Crystal, Symmetry, System, Functional, Result, expt.
ZrN (zirconium nitride), P6₃/mmc, -, r2SCAN+SOC, mean atomic volume 12.1 Å3/atom, ZrN (Fm-3m): volume 11.99 Å³/atom (diffraction)
F₈LiMn₂Y, I422, -, r²SCAN, largest atomic spin magnetic moment 4.650 μ_B, -
Cl₃Cs₂I₃Pb₂, P4̄m2, -, GGA-PBEsol, mean atomic volume 42.5 Å3/atom, -
ZrPtSi, Pnma, +3% biaxial strain in the (001) plane, PBE0+D3(BJ)-ATM, computed E_gap 0.00 eV, -
MoS₄W, -, "atomically thin sheet, +2% in-plane uniaxial strain perpendicular to the shortest lattice vector", vdW-DF, EA 4.48 eV, -
C₈Ta₇Zr, I4/mmm, (001) in-plane biaxial strain of -2.4%, GGA-PBEsol, mean atomic volume 10.7 Å3/atom, -
SSeW, -, atomically thin sheet, HSE06@PBE, computed E_gap 2.32 eV, -
AlAs₂B, Amm2, -, PBE+D3(BJ), ρ 3.875 g cm⁻³; average nearest-neighbor distance 2.088 Å; unit cell dimension a 6.640 Å; lattice parameter b 3.644 Å; c-axis length 19.93 Å; mean first-shell distance ⟨R⟩ for the As site 2.085 Å, -
AsNb₂P, Pc, under uniaxial strain of -1.5% in the [100] direction, r²SCAN, longest center-to-vertex distance in the As coordination polyhedron 2.610 Å; average Poisson strain 0.339 %, -
MgCl2, -, sheet, LDA, ΔEf -2.16 eV per atom, -
BaCaO₆Zr₂, P4/mmm, -, GGA-PBEsol, computed E_gap 3.19 eV, -
Ge₂Sc₂Te₅, P3̄m1, "+1% biaxial strain parallel to (112̄0), zero out-of-plane strain", LDA, computed E_gap 0.74 eV, -